DFT results

rhombohedral gallium aluminum oxide GaAlO3 [R-3], under uniaxial strain of +2.4% in the [0001] direction; PET-OMAD-S (machine-learned potential); strain energy 5.232 meV/atom; uniaxial stress σ (positive in tension) 7.609 GPa
orthorhombic tungsten titanium oxide WTiO4 [Cmmm], ε_biax = -1% in the (010) plane; r²SCAN (remark: doubtful: it includes the strain energy of another functional's geometry); strain energy -1.750 meV/atom
trigonal W3Ti3C2N4 [P3m1], same cell size and shape as Ti3Cr3C2N4; revPBE (remark: doubtful); density of electronic states g(E) within roughly 0.4 eV on either side of the Fermi level 0.377 states/eV per atom
TiMg [Pm-3m]; PET-OMat-S (machine-learned potential); atomic volume 18.8 Å³ per atom
LiNbO3-type FeTiO3; PBEsol; crystal density 4.984 g cm⁻³; average distance from each atom to its closest neighbor 1.921 Å; lattice parameter along the a axis 5.038 Å; unit-cell parameter c 13.80 Å; ⟨d⟩ from the Ti site to its 6 NNs 1.994 Å [lab value: density 4.9 g/cm³ (wangdaodeite (LiNbO3 type)), a = 5.124, c = 13.747 Å (LiNbO3-type, hexagonal setting, synchrotron powder XRD)]
orthorhombic cadmium zinc oxide CdZn2O3 [Imm2], ε_biax = -0.75% in the (001) plane; PBEsol; atomic volume 13.0 Å³ per atom
1T-PtSe2 [P-3m1], at a pressure of 0.5 GPa; LDA; density of electronic states g(E) within roughly 0.2 eV on either side of the Fermi level 0.256 states/eV per atom; mean carrier speed at the Fermi energy 4.806 10⁵ m/s
orthorhombic GeSi2O6 [C222], uniaxially strained by +1.6% along [001], zero transverse strain; PET-OMat-S (machine-learned potential); strain energy 1.982 meV/atom; uniaxial stress σ (positive in tension) 2.643 GPa
TaW [Cmmm], +2.4% biaxial strain in the (001) plane; EAM (force field); atomic volume 17.2 Å³ per atom
monoclinic Ni3CoGeSi3 [Pm]; PBE; E_f -0.46 eV per atom
cubic nickel mercury fluoride NiHgF3 [Pm-3m], spin polarisation off; PBE (remark: doubtful: it includes the strain energy of another functional's geometry); E − E(FM start) 481.8 meV per Ni atom
tetragonal TiGaAl intermetallic [I4_1md], under uniaxial strain of +2% in the [001] direction; PBEsol; lattice parameter along the a axis 3.881 Å; unit-cell parameter c 24.60 Å; crystal density 5.183 g cm⁻³; average distance from each atom to its closest neighbor 2.687 Å; shortest Ti nearest-neighbour distance 2.688 Å; maximum first-shell bond length around titanium 3.059 Å
cubic titanium niobium nitride TiNbN2 [Fd-3m]; MACE-MPA-0 (machine-learned potential); incompressibility 288 GPa
spinel Cr2HgS4, under uniaxial strain of -2% in the [001] direction; LDA; magnetic moment 0.85 μB per atom [lab value: unstrained Cr2HgS4 (spinel, Fd-3m): saturation moment per atom 0.78 μB (in a saturating field, metamagnetic, spiral order in zero field)]
trigonal CuRb2AsCl6 [P-3m1]; PBE+D3 (remark: doubtful: it includes the strain energy of another functional's geometry); E_f -1.29 eV per atom
rock-salt ZrN [Fm-3m]; AM05; atomic volume 11.8 Å³ per atom [lab value: volume 11.99 Å³/atom (diffraction)]
lonsdaleite Ge, at a pressure of 4.5 GPa; r²SCAN; theoretical electronic band gap 0.25 eV
hexagonal Mg2PCl [P-6m2]; PBEsol; lowest zone-centre optic mode frequency (negative when imaginary) 97.41 cm^-1
orthorhombic W2Ta2C3N [Fmm2]; PBE; maximum first-shell bond length around nitrogen 2.234 Å
trigonal ordered Ga0.75Al0.25N [P3m1]; r²SCAN; theoretical lowest direct bandgap 2.963 eV [lab value: Ga0.75Al0.25N (alloy, P63mc): band gap 3.95 eV (film, 106 nm, 300 K, spectroscopic ellipsometry)]
cubic perovskite MgKF3 [Pm-3m], ε_biax = +0.5% in the (110) plane; RPBE; atomic volume 14.2 Å³ per atom [lab value: unstrained MgKF3 (Pm-3m): volume 12.70 Å³/atom (diffraction)]
orthorhombic mercury indium gallium telluride HgInGaTe4 [Aem2]; optB88-vdW; E_f -0.31 eV per atom
tetragonal ordered BaZr0.5Ti0.5O3 [P4/mmm], under uniaxial strain of +1% in the [110] direction; MACE-MPA-0 (machine-learned potential); atomic volume 14.4 Å³ per atom
rhombohedral InGa2B3P6 [R3], at a pressure of 3 GPa; LDA; theoretical electronic band gap 0.00 eV